Simulation summary

We ran PET-OMat-S (machine-learned potential) on a substitutional Al impurity at the Si site in B2 RuSi (site fraction 1/16) and found that its substitution energy is -0.65 eV.
We ran revPBE on a thin film exposing the (110) face of ZnSe (roughly 10 angstroms thick) and found that its theoretical smallest direct gap is 1.742 eV.
When InGaSSe (space group R3m) is calculated with PBE0@PBE, the theoretical band gap is 1.67 eV.
We ran GGA-PBEsol on NbTi3O8 (space group #65) and found that its density of states within about 0.4 eV of the Fermi level is 0.483 states/eV per atom.
When HInO2 (space group Pmn21) is calculated with GGA-PBE, the formation energy is -1.37 eV per atom.
When ordered SnS0.75Se1.25 (space group #6) is calculated with rev-vdW-DF2, the hole mass (harmonic mean over directions) is 0.721 m_e.
When the (001) surface of FeB (space group Pnma) (7.9 Å film) is calculated with GGA-PBEsol, the surface energy is 3.30 J/m².
We ran r²SCAN on the (100) tetragonal HfO2 surface (thickness t = 14.1 Å) and found that its ionization potential is 6.02 eV.
We ran GGA-PBE on Cd2Mn3O8 (space group P63mc) and found that its largest spin moment on one atom is 2.772 μB.
We ran SevenNet-0 (machine-learned potential) on the (110) AlTaO4 surface (space group #12) (thickness t = 3.6 Å) and found that its surface energy is 0.71 J/m².
We ran GGA-PBEsol on the (11-20) surface of LiPt (space group P-6m2) (8.3 Å film) (remark: doubtful: it includes the strain energy of another functional's geometry) and found that its surface energy is 1.77 J/m².
When a substitutional Ga impurity at the Al site in Sc2InAlN4 (space group #25) (site fraction 1/4) is calculated with MACE-MPA-0 (machine-learned potential), the substitution energy is 1.95 eV.
We ran GGA-PBE on Sn substituting for Ta in Ta2Si (space group I4/mcm) (1 in 16) and found that its density of states within about 0.4 eV of the Fermi level is 0.580 states/eV per atom.
We ran r²SCAN+D4 on the (10-10) surface of hcp Sr (space group P63/mmc) (14.5 Å film) and found that its theoretical band gap is 0.00 eV. In experiments on bulk Sr (Fm-3m), the band gap is 0 eV (a metal, no gap).
When the (001) FeB-type LaSi surface (thickness t = 11.9 Å) is calculated with r²SCAN, the density of states within about 0.2 eV of the Fermi level is 0.795 states/eV per atom.
When a neutral native Sn interstitial in HfSnS3Se (space group #156) (24 atoms per supercell, pure elements as reference) is calculated with PBE+D3(BJ), the formation energy is 1.27 eV.
We ran vdW-DF-cx on a sheet of ZnGeSb2 (space group P-4m2) (1 layer) and found that its work function is 4.27 eV.
When a substitutional Ca impurity at the Y site (20-fold site) in YCo4B (space group #191) (site fraction 1/6) is calculated with PET-OMat-S (machine-learned potential), the substitution energy is 1.18 eV.
When a substitutional Ge impurity at the In site in Ga2InN3 (space group #156) (site fraction 1/4) is calculated with r²SCAN (remark: doubtful: it includes the strain energy of another functional's geometry), the substitution energy is 0.18 eV.
When the (010) alpha-PbF2 surface (thickness t = 9.6 Å) is calculated with RPBE, the electron affinity is 1.66 eV.
We ran GGA-PBE on TiGeO4 (space group #65) (remark: doubtful) and found that its mean electronic relative permittivity is 6.027 and its long-wavelength refractive index (mean over directions) is 2.455.
We ran MACE-MPA-0 (machine-learned potential) on ordered Sn0.5Si0.5O2 (space group #47) and found that its bulk modulus is 212 GPa.
We ran optB88-vdW on neutral antisite Mo on the Hf sublattice in HfZrWMo3 (space group #160) (24 atoms per supercell, pure elements as reference) (remark: doubtful: it includes the strain energy of another functional's geometry) and found that its formation energy is 1.72 eV.
We ran r²SCAN on neutral antisite Sc on the Ge sublattice in ScAuGe (space group #186) (36 atoms per supercell, pure elements as reference) and found that its formation energy is 1.84 eV.
We ran WC on the (100) ordered InP0.6As0.4 surface (space group #119) (thickness t = 6.4 Å) and found that its electron affinity is 4.42 eV.
When an ultrathin sheet of ordered In0.75Ga0.25Te (space group #6) (number of layers: 1) is calculated with PBEsol+D3(BJ) (remark: doubtful), the electron affinity is 4.11 eV.
When a thin film exposing the (110) face of YScN2 (thickness ≈ 10 Å, indexed as {100} in the underlying cubic cell) is calculated with GGA-PBE, the lattice constant a is 4.722 Å, the lattice constant b is 4.736 Å, the mean distance to the nearest neighbour is 2.248 Å and the height between the outermost atoms is 7.204 Å.
We ran r²SCAN on the (100) Nb2Mo3 surface (space group #12) (thickness t = 13.0 Å) and found that its surface energy is 3.10 J/m².
When the (100) RbAuI3 surface (space group #12) (thickness t = 11.7 Å) is calculated with HSE06@PBE, the electron affinity is 4.35 eV.
When HfZrTiSe6 (space group #156) is calculated with PBE+D3(BJ), the lattice constant a is 3.651 Å and the lattice constant c is 17.89 Å.
When CsKAgSbCl6 (space group F-43m) is calculated with r²SCAN, the mean electron effective mass is 0.37 electron masses.
We ran r²SCAN on the (001) surface of InI (space group Cmcm) (11.7 Å film) and found that its surface energy is 0.15 J/m².